DFT results

* TiNb4 (space group C2/m): r2SCAN+SOC volume 17.8 Å³/atom
* SbNO (space group I212121): BEEF-vdW volume 20.6 Å³/atom
* Ta2Mn2IrRh3 (space group Fmmm): PET-OMat-S (machine-learned potential) volume 14.6 Å³/atom
* AcF2I (space group P-3m1), -2.4% uniaxial strain along [1-100]: MACE-MPA-0+D3(BJ) (machine-learned potential) volume 23.1 Å³/atom
* Mg4ZnS4Te (space group Imm2): PET-MAD-S 1.6 (machine-learned potential) volume 23.9 Å³/atom
* ordered Mg0.5Hg0.5S (space group R-3m): DFT (PBEsol) volume 23.9 Å³/atom
* AlB2-type tantalum diboride (space group P6/mmm): PET-MAD-S 1.6 (machine-learned potential) volume 9.1 Å³/atom; vs measured: volume 8.93 Å³/atom (diffraction)
* CaY3Pt4Mg2 (space group C2): r2SCAN meta-GGA volume 21.6 Å³/atom
* BaCdGaGe2 (space group I-4m2): PET-MAD-S 1.6 (machine-learned potential) (remark: doubtful: it relaxed to a cell whose proportions differ from the given one's by over 8%) volume 24.3 Å³/atom
* Al3BN3P (space group P3m1): PET-OMAD-S (machine-learned potential) volume 10.9 Å³/atom
* LaLuScMg3 (space group I4/mmm): DFT (PBEsol) volume 25.7 Å³/atom
* MoRuAu (space group Fmm2): HSE06 hybrid DFT volume 15.5 Å³/atom
* WTiSn2S8 (space group C2/m): HSE06 hybrid DFT volume 22.5 Å³/atom
* zinc tin phosphide (space group P-4m2), external pressure of 8 GPa: PET-OMat-S (machine-learned potential) volume 21.0 Å³/atom
* Ba2LaAsO6 (space group C2/m): r2SCAN+D3(BJ)-ATM volume 14.8 Å³/atom
* BaLa2Ga3 (space group P4/mmm): MACE-MPA-0 (machine-learned potential) volume 28.8 Å³/atom
* La2Rh2AlSi (space group P4mm): PET-OMat-S (machine-learned potential) volume 22.1 Å³/atom
* PtNiTe4 (space group P2/m): rVV10 volume 25.3 Å³/atom
* VRu2Ga (space group Fm-3m): HSE06 hybrid DFT volume 13.2 Å³/atom
* TiIr (space group Cmmm): rMS-RPBEl volume 14.8 Å³/atom; vs measured: TiIr (P4/mmm): volume 14.74 Å³/atom (diffraction)
* A15 Nb3Si (space group Pm-3n), -0.5% uniaxial strain along [110]: DFT (PBEsol) volume 16.2 Å³/atom; vs measured: unstrained Nb3Si (Pm-3m): volume 18.79 Å³/atom (diffraction)
* Cs2KCo3Se6 (space group C2/m), ε_biax = +1.2% in the (100) plane: DFT (PBEsol) volume 22.3 Å³/atom
* CsAlTe2 (space group Ama2): r2SCAN meta-GGA volume 46.4 Å³/atom
* Be4SeS3 (space group Amm2): HSE06 hybrid DFT volume 15.7 Å³/atom
* CaZnO2 (space group P4/mmm): optB88-vdW+U volume 12.2 Å³/atom
* Ru2RhAl3 (space group Cmmm): r2SCAN+rVV10 volume 13.2 Å³/atom
* AlB5N6 (space group P3m1), ε_biax = +2.25% in the (0001) plane: DFT (PBEsol) volume 6.9 Å³/atom
* CdAl4As4Te (space group R3m): mBEEF volume 24.8 Å³/atom
* yttrium monocarbide (space group Cmcm): HSE03 volume 16.0 Å³/atom
* AgBrCl (space group P21/m), +2% uniaxial strain along [010]: r2SCAN+D3(BJ) volume 25.8 Å³/atom
* TiRh2In (space group Fm-3m): r2SCAN+SOC volume 15.5 Å³/atom
* In4PAs2Sb (space group R3m): DFT-LDA volume 28.1 Å³/atom